Computed values

[HSE06] NaBaN (P4/nmm): calculated least direct gap = 0.61 eV
[HSE06] CaOsCdH6 (F-43m): calculated least direct gap = 4.22 eV
[HSE06] ZnSiSb2 (I-42d): calculated least direct gap = 1.39 eV, calculated band gap with spin-orbit coupling = 0.97 eV
[r²SCAN] YMg3Bi3 (R3m): calculated least direct gap = 0.90 eV
[HSE06] K2CaH2I2 (I4/mmm): calculated least direct gap = 4.50 eV
[HSE06] CsZnSb2 (P21/c): calculated least direct gap = 1.46 eV
[HSE06] RbTaS3 (P63mc): calculated least direct gap = 0.81 eV
[HSE06] HgGa2Se2 (P-6m2): calculated least direct gap = 2.00 eV
[HSE06] HfNCl (Pmmn): calculated least direct gap = 3.28 eV [observed: HfNCl (R-3m): smallest direct gap 4.0 eV (powder, optical spectroscopy)]
[HSE06] double perovskite LiBa2ReO6 (Fm-3m): calculated least direct gap = 3.30 eV
[HSE06] Na5TiNb3O12 (P3): calculated least direct gap = 4.15 eV
[r²SCAN] Rb2TaNbO6 (Ima2): calculated least direct gap = 3.98 eV
[HSE06] LuYCl3 (C2/m): calculated least direct gap = 1.43 eV
[HSE06] barium tetrafluorostannate (P4/nmm): calculated least direct gap = 4.80 eV, density = 4.99 g/cm³ [observed: density 5.15 g/cm³ (tetragonal, X-ray density)]
[HSE06] AgIn2Te3I (Cm): calculated least direct gap = 1.34 eV
[HSE06] chalcopyrite cadmium silicon arsenide: calculated least direct gap = 1.51 eV [observed: band gap 1.6 eV (chalcopyrite, 298 K)]